Calculated properties

With PBEsol, we obtain for Ba3WO6 in R-3 a computed electronic band gap of 3.07 eV.

Calculations on PtNiTe4 in No. 10 with OFR2 yield a computed electronic band gap of 0.00 eV.

Calculations on Mg2Cd3S3Te2 in No. 160 with r2SCAN yield an orientationally averaged effective hole mass (harmonic average) of 0.366 m_e.

Calculations on LuAlB2O6 in No. 148 with PBEsol yield an elastic stiffness constant C33 of 229.6 GPa, an elastic stiffness constant C44 of 81.70 GPa, a polycrystalline Poisson's ratio ν (Hill average) of 0.285, an isotropic aggregate VP of 7.403 km/s, a polycrystalline transverse sound velocity of 4.061 km/s and a θD from the mean sound velocity of 636.8 K.

With r2SCAN, we obtain for Rb2SiF2Cl4 in C2/m an εs of 5.4.

With r2SCAN, we obtain for Sr2CuInO3S in P4/nmm (+0.8% biaxial strain in the (001) plane) (remark: without LO-TO splitting) a highest Γ-point phonon frequency of 633 cm⁻¹.

Calculations on La3AuGa2 in No. 123 (under biaxial strain of -2.25% in the (001) plane, other dimensions fixed) with r2SCAN yield a min. optical phonon freq. at Γ (imag. as negative) of 49.80 cm⁻¹.

Calculations on MnLi5 in No. 65 with HSE06 (remark: not the ground state; doubtful: it relaxed to a cell whose proportions differ from the given one's by over 8%) yield a net magnetic moment μ of 0.79 μB/atom.

Calculations on chalcopyrite CuGaS2 (+0.75% equibiaxial strain in (001)) with r2SCAN (remark: without LO-TO splitting) yield a highest Γ-point phonon frequency of 357 cm⁻¹. When unstrained CuGaS2 (chalcopyrite, I-42d) is measured, the highest zone-centre phonon is 372 cm⁻¹ (Raman spectroscopy).

With PBEsol, we obtain for W2CSi in Imm2 a resistivity ρ at 300 K of 29.9 micro-ohm cm.

With rev-vdW-DF2, we obtain for LaOI in P4/nmm an atomic volume of 26.1 Å3/atom. In the lab, it shows a volume of 26.12 Å³/atom (diffraction).

Calculations on Sc3Co2Pd in No. 123 with HSE06 yield a D(E) averaged from about 0.4 eV below to about 0.4 eV above EF of 0.349 states/eV per atom, a spin polarization around the Fermi energy of 36.62 % and a largest on-site spin moment of 1.552 Bohr magnetons.

Calculations on zinc-blende CdS in F-43m (+2% biaxial strain in the (111) plane) with PET-MAD-S 1.6 (machine-learned potential) yield a strain energy of 6.005 meV/atom and a mean in-plane stress (negative in compression) of 1.855 GPa.

With r2SCAN, we obtain for ordered Cd0.5Hg0.5Se in No. 160 (remark: without LO-TO splitting) a highest Γ-point phonon frequency of 186 cm⁻¹.

Calculations on SrCO3 in No. 160 (uniaxial [0001] strain of +0.75%) with PBE0-1/3 yield a computed minimum direct band gap of 8.039 eV, a strain energy of -0.017 meV/atom and an axial stress under uniaxial loading (tensile positive) of 0.340 GPa.

Calculations on NaCuS in No. 187 with LDA (remark: without LO-TO splitting) yield a highest Γ-point phonon frequency of 306 cm⁻¹.